* Hf3VS8 (P2/m), -2% uniaxial strain along [010]: PBE+D3(BJ) cell volume per atom 20.1 Å³ per atom
* EuGe2-type CaSi₂: MACE-MPA-0 (machine-learned potential) cell volume per atom 21.2 Å³ per atom [experiment: volume = 22.25 Å³/atom (diffraction)]
* Fe₂Ni₃Pt₃ (P4mm): PBEsol density of states within about 0.2 eV of the Fermi energy 0.868 states/eV per atom, near-EF spin polarization -54.68 %, maximum spin magnetic moment on a single atom 3.063 Bohr magnetons
* Al₂AsGaP₂ (Imm2), [001]–[100] shear strain: +3%: GFN1-xTB (tight binding) (remark: without LO-TO splitting) highest optical phonon frequency at Γ 399 cm⁻¹
* Hf3ZrTiN5 (Imm2), +1.5% biaxial strain in the (001) plane: PBE density of states within about 0.2 eV of the Fermi energy 0.356 states/eV per atom, E(ε) − E(0) 7.905 meV per atom, average in-plane stress (tensile positive) 7.227 GPa
* FePd₃ (Pmmm): PBEsol crystallographic density Dx 11.16 g cm⁻³, average nearest-neighbour interatomic distance 2.665 Å, unit-cell parameter a 2.711 Å, unit-cell edge length b 3.758 Å, lattice parameter c 5.478 Å, mean Pd-site bond distance (CN = 12) 2.708 Å
* Cd6SSe2Te3 (P3m1): LAK cell volume per atom 33.2 Å³ per atom
* AgOSSb (P3m1): PBEsol average electron effective mass 0.89 m0
* LiNbO3-type FeInO₃ (R3c), +2% (112̄0) biaxial strain: PBEsol (remark: not the ground state) density of states within about 0.2 eV of the Fermi energy 0.776 states/eV per atom, near-EF spin polarization -62.57 %, maximum spin magnetic moment on a single atom 2.851 Bohr magnetons
* ClY (F4̄3m): LDA cell volume per atom 27.7 Å³ per atom
* HgMg₆Te₇ (R3m), lattice fixed to that of Cd₆HgTe₇: LDA hole effective mass mh* harmonically averaged over directions 0.264 m0
* LaPt₅ (P6/mmm), +3% (0001) biaxial strain: PBEsol density of states within about 0.2 eV of the Fermi energy 0.686 states/eV per atom, E(ε) − E(0) 32.49 meV per atom, average in-plane stress (tensile positive) 8.762 GPa
* GaInSb₂ (R3̄m): PET-MAD-S 1.6 (machine-learned potential) K0 53 GPa
* O₆Sn₂TiZr (P4/mmm): SCAN (remark: doubtful) average electron effective mass 0.80 m0
* HfO₈Ti₂Zr (Cmm2), +0.5% uniaxial deformation along [100]: r2SCAN (remark: without LO-TO splitting) highest optical phonon frequency at Γ 797 cm⁻¹
* MoTe₄W (C2/m), +1.5% uniaxial deformation along [010]: rev-vdW-DF2 unit-cell parameter a 28.72 Å, unit-cell edge length b 3.589 Å, lattice parameter c 6.106 Å, crystallographic density Dx 8.534 g cm⁻³, average nearest-neighbour interatomic distance 2.730 Å, shortest W nearest-neighbour distance 2.730 Å